First-principles data

Crystal, Symmetry, System, Functional, Remark, Calculated minimum direct band gap [eV], lab value
akimotoite (MgSiO3), R-3, -, PBE, -, 6.240, "MgSiO3 (enstatite, Pbca): band gap 8.8 eV (300 K, normal-incidence specular reflectance)"
cubic WO3, Pm-3m, "ε_[001] = +2%, uniaxial", GW (G0W0@LDA), -, 2.172, "unstrained WO3 (P21/c): smallest direct gap 3.5 eV (direct optical gap, photoelectrochemical)"
tetragonal Pb2SSe, P4/mmm, -, r2SCAN, -, 0.620, "PbS0.5Se0.5 (alloy, Fm-3m): band gap 0.33 eV (300 K)"
3R-GaSe, -, biaxially strained by -1% in the (0001) plane, r2SCAN+D4, -, 1.487, unstrained GaSe (R3m): band gap 2.0 eV
rhombohedral Li2TaNbO6, R3, "ε_[11-20] = -4.5%, uniaxial", HSE06, -, 4.928, -
Sc2SeTe2, -, "2D form, +1% in-plane uniaxial strain perpendicular to the shortest lattice vector", optB88-vdW, -, 1.091, -
MgZn2O3, Cm, +1.2% biaxial strain in the (100) plane, LDA, -, 1.516, "MgZn2O3 (alloy, P63mc): band gap 3.99 eV (film, optical transmission)"
InGaAlP3, P3m1, -, HSE06, -, 2.034, -
tetragonal NaSr2LaTi4O12, P-42m, biaxially strained by +1.6% in the (001) plane, HSE03, -, 3.012, -
hexagonal InTe, P63/mmc, cell parameters taken from InSe, PBE+D3(BJ), doubtful: the gap is so narrow that the bands may be crossed or inverted, 1.192, "unstrained InTe (tetragonal TlSe-type, I4/mcm): band gap 0.4 eV (77 K, scanning tunnelling spectroscopy)"
hexagonal CsBa2PI2, P-6m2, cell parameters taken from CsBa2PBr2, PBE0, -, 2.855, -
hexagonal WSTe, P-6m2, -, PBE+D3(BJ), doubtful: the gap is so narrow that the bands may be crossed or inverted, 0.242, -
sinoite (Si2N2O), -, "ε_[001] = +1%, uniaxial", PBEsol+D3, -, 4.783, -
matlockite (PbFCl), -, at 4 GPa, PBE0@PBE, -, 5.298, "PbFCl (P4/nmm) at ambient pressure: band gap 5.2 eV (single crystal, reflection spectroscopy)"
α-BeCl2, Ibam, +2% biaxial strain in the (100) plane, GW (G0W0@PBE), -, 9.333, -
orthorhombic YSbO4, Cmmm, at 7.5 GPa, r2SCAN, -, 2.060, -